Simulation summary

- InAl4Sb5 (I-4): DFT (LDA) reciprocal of the direction-averaged inverse hole effective mass 0.150 m_e
- Ba<sub>5</sub>AsP<sub>7</sub> (Cm), at the lattice parameters of Ca<sub>5</sub>AsP<sub>7</sub>: ωB97X theoretical VBM–CBM gap 5.22 eV
- Al<sub>2</sub>CO (I-42d): DFT (LDA) reciprocal of the direction-averaged inverse hole effective mass 1.292 m_e, total energy with respect to the P-4m2 structure 0.08 meV per atom
- CaNa<sub>2</sub>SiSTe<sub>3</sub> (Cm), at the lattice parameters of CaAg<sub>2</sub>SiSTe<sub>3</sub>: DFT (r2SCAN) ε<sub>s</sub> 9.3
- BaOCl (C2/m): HSE06+D3 mean Ba-site bond distance (CN = 7) 2.904 Å
- Ga<sub>2</sub>O<sub>3</sub> (Pbcn), (100) plane strained biaxially by +1%: DFT (PBEsol) strain energy 1.889 meV per atom, mean biaxial stress (tension positive) 3.173 GPa
- Pt<sub>9</sub>MgAl<sub>2</sub> (P-3m1): PET-OMat-S (machine-learned potential) formation energy -0.66 eV per atom
- Fe<sub>2</sub>NiPd (C2/m): PBEsol+DMFT largest long-lived d-shell local moment in the paramagnetic state 2.453 Bohr magnetons, largest unscreened (instantaneous) d-shell local moment 2.713 Bohr magnetons
- InBPSb (R3m): hybrid DFT (HSE06) D(E) averaged from about 0.2 eV below to about 0.2 eV above E<sub>F</sub> 0.189 states/eV per atom
- MgSe (Cm): DFT (r2SCAN) volume 26.3 A^3/atom
- MgTiPdIn (P4mm), on the lattice of MgTiCuIn: DFT (r2SCAN) D(E) averaged from about 0.2 eV below to about 0.2 eV above E<sub>F</sub> 0.793 states/eV per atom, Fermi-surface average of v<sub>F</sub> 3.165 10⁵ m/s, isotropically averaged Drude plasma energy 4.223 eV, ħω_p,ab 3.805 eV, Drude plasma frequency for light polarized along c 4.955 eV, ⟨ρλ⟩ (orientational average) 13.32 10⁻¹⁶ Ω m²
- spinel MgV<sub>2</sub>O<sub>4</sub>, uniaxial strain ε = +1.6% along [001]: PBEsol+SOC (remark: not the ground state) D(E) averaged from about 0.4 eV below to about 0.4 eV above E<sub>F</sub> 0.644 states/eV per atom, maximum atom-resolved spin moment 1.748 Bohr magnetons, largest magnitude of the atomic orbital moment μ<sub>L</sub> 0.038 Bohr magnetons; vs expt.: MgV2O4 (Fd-3m): ordered moment 0.47 μB (for V, the component along c, at a low temperature, by neutron diffraction, on a single crystal)
- HfVTi<sub>2</sub>S<sub>8</sub> (P3m1): PBEsol+SOC theoretical VBM–CBM gap 0.00 eV
- In<sub>4</sub>AlP<sub>3</sub>As<sub>2</sub> (R3m): DFT (r2SCAN) wavenumber of the lowest-lying optical phonon at the Brillouin zone centre (negative if imaginary) 35.63 cm-1, average κ<sub>L</sub> at 300 K 19.69 W/m-K, κ<sub>L</sub> perpendicular to c at 300 K 21.58 W/m-K, κ<sub>ph</sub> ∥ c at 300 K 15.90 W/m-K, average κ<sub>L</sub> at 300 K (isotopically pure) 19.73 W/m-K
- PtSSe (P3m1), at 6 GPa: rev-vdW-DF2 theoretical VBM–CBM gap 0.00 eV
- Pb4O2F2IBr (Cmm2): r²SCAN+rVV10 volume 22.5 A^3/atom
- ZrTi3Si4 (Cm), -1% uniaxial strain along [100]: WC D(E) averaged from about 0.2 eV below to about 0.2 eV above E<sub>F</sub> 0.389 states/eV per atom, strain energy 0.823 meV per atom, stress along the uniaxial loading direction (positive for tension) -1.653 GPa
- Cd3Mg2S4Te (R3m): hybrid DFT (HSE06) theoretical direct band gap 1.425 eV, reciprocal of the direction-averaged inverse hole effective mass 0.469 m_e
- anti-B-sesquioxide-type Mg<sub>3</sub>N<sub>2</sub> (C2/m): DFT (PBEsol) volume 11.6 A^3/atom
- K<sub>2</sub>Cu<sub>2</sub>SeTe (P-6m2): hybrid DFT (HSE06) crystal density 4.202 g cm⁻³, average distance from each atom to its closest neighbor 2.830 Å, length of lattice vector a 4.356 Å, c-axis lattice parameter 9.904 Å, mean K-site bond distance (CN = 12) 3.530 Å
- CaRuCuSi<sub>2</sub> (I-4m2): MACE-MPA-0 (machine-learned potential) wavenumber of the lowest-lying optical phonon at the Brillouin zone centre (negative if imaginary) 133.4 cm-1
- HfNi2P2 (P-3m1): MACE-MPA-0 (machine-learned potential) B<sub>0</sub> 157 GPa
- epsilon-InSe, [1-100]–[0001] shear strain: +3.38%: DD-RSH-CAM theoretical direct band gap 1.492 eV; vs expt.: unstrained InSe (P-6m2): band gap 1.31 eV (4 K, near-band-edge photoluminescence peak)
- BaAlAgGe<sub>2</sub> (I-4m2): DFT (LDA) (remark: doubtful: it includes the strain energy of another functional's geometry) formation energy -0.40 eV per atom
- YW<sub>2</sub>B<sub>6</sub> (P6/mmm): MACE-MPA-0 (machine-learned potential) wavenumber of the lowest-lying optical phonon at the Brillouin zone centre (negative if imaginary) 73.45 cm-1
- rhombohedral RbK2Cu3AsP (R3m): MACE-MPA-0 (machine-learned potential) volume 25.4 A^3/atom
- Nb<sub>2</sub>WMo<sub>4</sub> (R3m): DFT (PBEsol) elastic stiffness constant C<sub>33</sub> 379.1 GPa, elastic stiffness constant C<sub>44</sub> 133.8 GPa, Poisson's ratio (Hill) 0.308, longitudinal wave velocity of the polycrystalline aggregate 6.047 km s⁻¹, aggregate shear-wave velocity V<sub>S</sub> 3.184 km s⁻¹, elastic Debye temperature θ<sub>D</sub> 421.4 K
- TiMoS<sub>3</sub>Se (P3m1): vdW-DF-cx formation energy -1.24 eV per atom
- KBC (P-6m2): DFT (LDA) volume 10.9 A^3/atom
- BaCaAs<sub>2</sub> (P-6m2): DFT (PBEsol) B<sub>0</sub> 43 GPa
- AlSb, (111) plane strained biaxially by -1%: HSEsol theoretical direct band gap 2.194 eV; vs expt.: unstrained AlSb (F-43m): smallest direct gap 2.3 eV (300 K)
- InAl<sub>2</sub>P<sub>2</sub>Sb (P3m1): PET-OMAD-S (machine-learned potential) elastic stiffness constant C<sub>44</sub> 26.10 GPa, Poisson's ratio (Hill) 0.316, theoretical Vickers hardness (H<sub>v</sub>, empirical model) 4.077 GPa, longitudinal wave velocity of the polycrystalline aggregate 5.004 km s⁻¹, aggregate shear-wave velocity V<sub>S</sub> 2.597 km s⁻¹, elastic Debye temperature θ<sub>D</sub> 298.5 K